At the DFT (r2SCAN) level, hexagonal gadox (P3̄m1, no. 164) shows a calculated energy gap of 3.0 eV. Measurements on it find an optical gap of 4.6 eV (roughly, at an unstated temperature). According to hybrid DFT (HSE06), Li₄RaSb₂ (R3̄m, no. 166) (-0.5% equibiaxial strain in (0001)) has a calculated energy gap of 1.0 eV. According to DFT (r2SCAN), Y₂Zr₂ZnCd₃ (I4mm, no. 107) has a calculated energy gap of 0.0 eV. At the mBEEF level, MgPb₃SnS₅ (R3m, no. 160) shows a calculated energy gap of 0.5 eV. At the hybrid DFT (HSE06) level, SrPt₂Al (R3̄m, no. 166) shows a calculated energy gap of 0.0 eV. According to WC, TiSi3C4 (P-4m2) has a calculated energy gap of 1.0 eV. At the HISS level, MgCdZnSe3 (R3m) (on the lattice of MgCdZnS3) shows a calculated energy gap of 3.0 eV. At the DFT (PBEsol) level, HgZn₃S₂Te₂ (P3m1, no. 156) shows a calculated energy gap of 0.0 eV. At the r2SCAN+D3(BJ) level, c-zirconium(IV) nitride (I4̄3d, no. 220) (+1% equibiaxial strain in (110)) shows a calculated energy gap of 1.0 eV. Measurements on unstrained Zr3N4 (cubic Th3P4 type, I-43d) find a band gap of 1.6 eV (direct; spectroscopy combined with theory, soft X-ray spectroscopy). At the HSEsol level, AgZrZnSn (Pmmm, no. 47) shows a calculated energy gap of 0.0 eV. According to HISS, In₂Ga₂AsSbP₂ (Pm, no. 6) (at p = 0.5 GPa) has a calculated energy gap of 1.1 eV. According to WC, LaSH (P-6m2) has a calculated energy gap of 1.8 eV. According to DFT (r2SCAN), InBP₂ (R3m, no. 160) (under uniaxial strain of +2.4% in the [11̄00] direction, other dimensions fixed) has a calculated energy gap of 0.3 eV. At the DFT (r2SCAN) level, RbNaZnS₂ (C2/c, no. 15) shows a calculated energy gap of 2.9 eV. At the r2SCAN0 level, SiSn (Pmma) (at 4 GPa) shows a calculated energy gap of 1.0 eV. According to DFT (r2SCAN), AgScTe₂ (P4̄m2, no. 115) has a calculated energy gap of 1.6 eV. At the MS0 level, YScIn₂N₄ (I4̄m2, no. 119) (+4.5% biaxial strain in (001), no Poisson relaxation) shows a calculated energy gap of 1.1 eV. At the hybrid DFT (HSE06) level, trimanganese silicide (Fm3̄m, no. 225) (under uniaxial strain of -3.6% in the [001] direction) shows a calculated energy gap of 0.0 eV. In the lab, unstrained Mn3Si (Fm-3m) shows a band gap of 0 eV (metallic, no gap). At the optPBE-vdW level, K₄Pd₂S₅O (Cm, no. 8) shows a calculated energy gap of 0.5 eV. According to DFT (r2SCAN), BaNbP₂O₈ (C2/m, no. 12) (remark: doubtful: a missing or small moment may come from starting with too little spin, or none) has a calculated energy gap of 0.0 eV. According to PBEsol+DMFT, Sr₂ZrMnO₆ (Fm3̄m, no. 225) (remark: not the ground state; doubtful: the run may have ended in a false, metastable or unconverged electronic or spin state) has a calculated energy gap of 2.3 eV. At the DFT (r2SCAN) level, tetragonal TlInTe2 (I4/mcm) shows a calculated energy gap of 0.9 eV. Measurements on it find a band gap of 0.86 eV (indirect). At the optB86b-vdW level, NbPt₂ (Immm, no. 71) (under uniaxial strain of +1% in the [010] direction) shows a calculated energy gap of 0.0 eV. At the rVV10 level, SnCdSeTe (P63mc) (on the lattice of SnZnSeTe) shows a calculated energy gap of 0.3 eV.